{"compound": "NiGe", "space_group": "P6/mmm", "observed": "NiGe (Pnma): volume = 13.40 Å³/atom (diffraction)", "method": "PBEsol", "cell volume per atom [A^3/atom]": 14}
{"compound": "BiSb3Se6", "space_group": "No. 11", "method": "HSE06", "cell volume per atom [A^3/atom]": 30}
{"compound": "Rh7Ni2", "space_group": "No. 162", "method": "MACE-MPA-0 (machine-learned potential)", "cell volume per atom [A^3/atom]": 14}
{"compound": "RbDyO2", "space_group": "R-3m", "observed": "volume = 16.96 Å³/atom (diffraction)", "method": "PBEsol", "cell volume per atom [A^3/atom]": 17}
{"compound": "InGa3B4As6Sb2", "space_group": "No. 1", "method": "PBEsol", "cell volume per atom [A^3/atom]": 19}
{"compound": "AgAlSiTeSe3", "space_group": "No. 1", "method": "HSE06", "cell volume per atom [A^3/atom]": 26}
{"compound": "HfTi3Ga2", "space_group": "Pmc21", "method": "r2SCAN", "cell volume per atom [A^3/atom]": 17}
{"compound": "CaIn2", "space_group": "P63/mmc", "method": "PET-MAD-S 1.6 (machine-learned potential)", "cell volume per atom [A^3/atom]": 27}
{"compound": "Cu2FeAlO4", "space_group": "No. 164", "method": "r2SCAN", "cell volume per atom [A^3/atom]": 11}
{"compound": "RuPt2Ni2Al5", "space_group": "P4mm", "method": "r2SCAN+rVV10", "cell volume per atom [A^3/atom]": 13}
{"compound": "Ag2PbMnCl6", "space_group": "No. 148", "method": "HSE06", "cell volume per atom [A^3/atom]": 27}
{"compound": "ScAlGe", "space_group": "No. 139", "method": "PET-OMat-S (machine-learned potential)", "cell volume per atom [A^3/atom]": 18}
{"compound": "FePt2Ni", "space_group": "No. 119", "method": "r2SCAN+rVV10", "cell volume per atom [A^3/atom]": 13}
{"compound": "Ba3Al2GeSi", "space_group": "No. 15", "method": "MACE-MPA-0 (machine-learned potential)", "cell volume per atom [A^3/atom]": 32}
{"compound": "MgTlO6I", "space_group": "No. 149", "method": "r2SCAN", "cell volume per atom [A^3/atom]": 12}
{"compound": "EuGa", "space_group": "No. 12", "observed": "EuGa (P-1): volume = 27.53 Å³/atom (diffraction)", "method": "PET-OMat-S (machine-learned potential)", "cell volume per atom [A^3/atom]": 26}
{"compound": "MgZnGe4O10", "space_group": "No. 5", "method": "r2SCAN", "cell volume per atom [A^3/atom]": 11}
{"compound": "Ir2CoZn", "space_group": "I-4m2", "method": "r2SCAN", "cell volume per atom [A^3/atom]": 13}
{"compound": "Ti2PtSiGe", "space_group": "No. 26", "method": "GAM", "cell volume per atom [A^3/atom]": 15}
{"compound": "elpasolite Rb2NaNiF6", "method": "r2SCAN", "remark": "doubtful: the run may have ended in a false, metastable or unconverged electronic or spin state", "cell volume per atom [A^3/atom]": 15}
{"compound": "Na2Li2SrP2", "space_group": "No. 166", "method": "HSE06", "cell volume per atom [A^3/atom]": 21}
{"compound": "NiPdCuSn", "space_group": "No. 216", "method": "r2SCAN", "cell volume per atom [A^3/atom]": 14}
{"compound": "potassium tetrafluoropalladate(II)", "space_group": "No. 12", "method": "PBEsol", "cell volume per atom [A^3/atom]": 17}
{"compound": "WPd3", "space_group": "No. 59", "method": "EAM (force field)", "cell volume per atom [A^3/atom]": 16}
{"compound": "ZIS", "space_group": "No. 111", "observed": "ZnIn2S4 (R3m): volume = 22.65 Å³/atom (diffraction)", "method": "LDA", "cell volume per atom [A^3/atom]": 22}
{"compound": "Ga3Al2P4Sb", "space_group": "C2", "method": "GFN1-xTB (tight binding)", "cell volume per atom [A^3/atom]": 23}
{"compound": "epsilon-tantalum nitride", "space_group": "No. 189", "observed": "volume = 11.34 Å³/atom (diffraction)", "method": "PBEsol", "cell volume per atom [A^3/atom]": 11}
{"compound": "La4AsTe3", "space_group": "No. 166", "method": "PET-MAD-S 1.6 (machine-learned potential)", "cell volume per atom [A^3/atom]": 33}
{"compound": "Zr3Ni4Si4", "space_group": "No. 71", "method": "PET-OMat-S (machine-learned potential)", "cell volume per atom [A^3/atom]": 14}
{"compound": "L10 NiMn", "observed": "volume = 11.89 Å³/atom (diffraction)", "method": "PBEsol", "cell volume per atom [A^3/atom]": 12}
{"compound": "VW2", "space_group": "I4/mmm", "method": "r2SCAN", "cell volume per atom [A^3/atom]": 15}
{"compound": "magnesium titanate perovskite", "space_group": "No. 62", "observed": "MgTiO3 (R-3): volume = 10.25 Å³/atom (diffraction)", "method": "HSE06", "cell volume per atom [A^3/atom]": 10}